Calculated properties

Within r2SCAN, Mo2FeNi6 in C2/m, #12 is found to have an atomic volume of 11.6 Å3/atom.
Ba2Au3P in Pmm2, #25 was studied in r2SCAN, where its atomic volume equals 27.3 Å3/atom.
RbCuRhCl6 in C2, #5 was studied in r2SCAN+U+rVV10, where its atomic volume equals 26.7 Å3/atom.
Within r2SCAN, Co6AgP4 in P-6m2 is found to have an atomic volume of 11.2 Å3/atom.
Rh2GeSb in Pmc21, #26 was studied in r2SCAN, where its atomic volume equals 17.0 Å3/atom.
Pd2Pt6Sn in P42/mnm, #136 was studied in r2SCAN, where its atomic volume equals 15.6 Å3/atom.
Within r2SCAN, Y2Cu3AlGe4 in P-4m2, #115 is found to have an atomic volume of 17.3 Å3/atom.
KGeAsSe3 in P21/m, #11 was studied in r2SCAN+rVV10, where its atomic volume equals 26.7 Å3/atom.
Within r2SCAN, NbCuSi in I4/mmm, #139 is found to have an atomic volume of 13.9 Å3/atom.
Ba5In2Ge in I4/mcm, #140 was studied in r2SCAN, where its atomic volume equals 42.5 Å3/atom.
Within r2SCAN+rVV10, Cm2Sb in I4/mmm is found to have an atomic volume of 29.3 Å3/atom.
Within r2SCAN+rVV10, Li2SeCl6 in R-3, #148 is found to have an atomic volume of 21.6 Å3/atom.
La2Zn7Al in P-4m2, #115 was studied in r2SCAN, where its atomic volume equals 19.5 Å3/atom.
Within r2SCAN, Ba2Pd6GeAs in R-3m, #166 is found to have an atomic volume of 21.8 Å3/atom.
Experimentally, Co3B (Pnma) has a volume of 9.54 Å³/atom (diffraction). Co3B in I-4, #82 was studied in r2SCAN, where its atomic volume equals 9.2 Å3/atom.
Within r2SCAN, Sr2RhPaO6 in Fm-3m, #225 is found to have an atomic volume of 14.3 Å3/atom.
Within r2SCAN, Rb6CuF12 in R-3, #148 is found to have an atomic volume of 20.6 Å3/atom.
Within r2SCAN+rVV10, GeBSe4 in I41/a, #88 is found to have an atomic volume of 22.6 Å3/atom.
Within r2SCAN+rVV10, Y6PtTe2 in P-62m, #189 is found to have an atomic volume of 26.9 Å3/atom.
Within r2SCAN, Zr12In3Sb in Pmmm, #47 is found to have an atomic volume of 22.4 Å3/atom.
Within r2SCAN, Sc2AuAl in Amm2, #38 is found to have an atomic volume of 20.1 Å3/atom.
Within r2SCAN+rVV10, C24H24N2O2 in P-1 is found to have an atomic volume of 9.0 Å3/atom.
SrCd3Ti4O12 in Im-3, #204 was studied in r2SCAN, where its atomic volume equals 11.2 Å3/atom.
Sr2Ca6Pd in Fm-3m, #225 was studied in r2SCAN, where its atomic volume equals 42.0 Å3/atom.
As measured, NaGaGe2O6 (C2/c) has a volume of 11.46 Å³/atom (293 K, diffraction). NaGaGe2O6 in C2/c was studied in r2SCAN, where its atomic volume equals 11.4 Å3/atom.
Experimentally, LaTiO3 (Pm-3m) has a volume of 12.05 Å³/atom (diffraction). LaTiO3 in R-3c, #167 was studied in r2SCAN+U, where its atomic volume equals 12.5 Å3/atom.
Within r2SCAN, VPd5Zn4 in P4/mmm, #123 is found to have an atomic volume of 14.1 Å3/atom.
Within r2SCAN, LiU2PuS4 in P2/m, #10 is found to have an atomic volume of 21.8 Å3/atom.
HfTiNbZn in P4mm, #99 was studied in r2SCAN, where its atomic volume equals 17.8 Å3/atom.
Within r2SCAN, TiTaNiAu in P4mm, #99 is found to have an atomic volume of 15.4 Å3/atom.
Within r2SCAN+U, SrMn2F6 in C2/m is found to have an atomic volume of 15.8 Å3/atom.
Ca7HfN6 in Ibam, #72 was studied in r2SCAN, where its atomic volume equals 17.2 Å3/atom.